Calculated properties

According to PBE+D3(BJ), wurtzite BeTe [P6_3mc] has a G_VRH of 42.14 GPa, a VRH-averaged elastic modulus E of 103.0 GPa, a single-crystal elastic constant C11 of 123.0 GPa, a single-crystal elastic constant C12 of 36.96 GPa and a single-crystal elastic constant C13 of 22.60 GPa. At the PBEsol level, K4CuAs2 [R-3m] shows a formation energy of -0.29 eV/atom. Measurements on Cu2MnSnS4 (I-42m) find a = 5.518, c = 10.807 Å (polycrystal) and a density of 4.38 g/cm³ (tetragonal). At the PBEsol level, stannite Cu2MnSnS4 [I-42m] shows a unit-cell edge length a of 5.428 Å, a cell length c of 10.70 Å, a crystallographic density Dx of 4.520 g/cm^3 and a mean NN distance of 2.311 Å. At the r²SCAN level, In3GaAl2Sb6 [P-4m2] shows a lowest q = 0 optical phonon frequency ν_opt (minus sign if imaginary) of 34.43 1/cm.